Ge6Ni7Zr4 (space group #229) was studied in TPSS (remark: doubtful: it includes the strain energy of another functional's geometry), where its heat of formation equals -0.68 eV/atom.
Within LDA, TaW2ReS8 (space group Cm) is found to have a DOS within ~0.4 eV of EF of 0.358 states/eV per atom.
Al5Co2Pt2Rh (space group #123) was studied in HISS (remark: doubtful), where its V/N equals 13.2 Å³/atom.
Within PBEsol, Ti2V3Rh (space group R-3m) is found to have a C33 of 303.9 GPa, a C44 of 80.56 GPa, a νH of 0.333, a longitudinal wave velocity of the polycrystalline aggregate of 6.472 km/s, a transverse acoustic velocity vT in polycrystalline form of 3.237 km/s and an elastic-constant Debye temperature TD of 443.8 K.
Bi2LuY (space group #123) was studied in HSE06 (remark: without LO-TO splitting), where its highest Γ-point phonon frequency equals 151 cm⁻¹.
Within r2SCAN, AlO6ScZn3 (space group #160) (at 4.5 GPa) is found to have a V/N of 11.0 Å³/atom.
Al5CoIrTa (space group #25) was studied in PBEsol, where its heat of formation equals -0.40 eV/atom.
Within PBEsol, Co4FeZr (space group #216) is found to have a V/N of 12.2 Å³/atom.
Hf3Se5Te3Ti (space group #156) (+2.4% uniaxial strain along [1-100], other dimensions held) was studied in LDA, where its calculated band gap equals 0.00 eV.
Within r2SCAN, Cr5NiTe8 (space group P2/m) is found to have a DOS within ~0.4 eV of EF of 0.375 states/eV per atom, a spin polarization near the Fermi level of 13.04 % and a largest local spin magnetic moment μ_spin of 3.500 μB.
Within r²SCAN+rVV10, orthorhombic molybdenum(VI) oxide (+0.8% biaxial strain in the (100) plane) is found to have a longest O bond length in the first coordination shell of 1.953 Å and an out-of-plane strain ε⊥ for the (100) orientation of -1.077 %.
Within PBEsol, MnSb2Tb (space group #129) is found to have a V/N of 22.3 Å³/atom.
Within LDA, FeGa (space group #221) is found to have a net magnetization of 0.32 μB/atom.
Within PBEsol, Ag4In2Sn (space group R-3m) is found to have a mass density of 9.337 g/cm³, a ⟨dNN⟩ of 2.898 Å, a lattice constant a of 3.174 Å, a lattice constant c of 47.69 Å and an average distance from the Ag site to its 6 nearest neighbors of 2.907 Å.
Within PBEsol, H4MgNa2 (space group #139) (remark: without LO-TO splitting) is found to have a highest Γ-point phonon frequency of 1491 cm⁻¹.
AuPd2Sn (space group #123) was studied in PBEsol, where its bulk elastic modulus equals 166 GPa.
Within SOGGA, titanium diselenide (space group #166) (+0.8% biaxial strain in the (0001) plane) is found to have a Fermi-surface average of vF of 3.659 10⁵ m/s.
Within PBEsol, CuAlO2 (space group I-42d) is found to have a calculated band gap of 0.00 eV.
Mo3O12Re (space group #229) was studied in PBEsol+U, where its calculated band gap equals 0.00 eV.
Within MACE-MPA-0 (machine-learned potential), MnRuSc10 (space group #2) is found to have a V/N of 22.3 Å³/atom.
Within PBEsol, AuSr2Zn (space group #11) is found to have a DOS within ~0.2 eV of EF of 0.650 states/eV per atom.
Within r²SCAN+D3(BJ), Mo3S8Zr (space group #44) (+2% biaxial strain in the (010) plane) is found to have a strain energy Es of 11.25 meV atom⁻¹ and a ⟨σ∥⟩ (tension positive) of 4.746 GPa.
CuPN2 (space group I-42d) (+0.8% biaxial strain in the (100) plane) was studied in PBEsol, where its electron band mass equals 0.42 m₀.
C2H6Cd (space group #14) was studied in rVV10, where its V/N equals 10.4 Å³/atom. Experimentally, C2H6Cd (P21/c) has a volume of 11.16 Å³/atom (150 K, diffraction).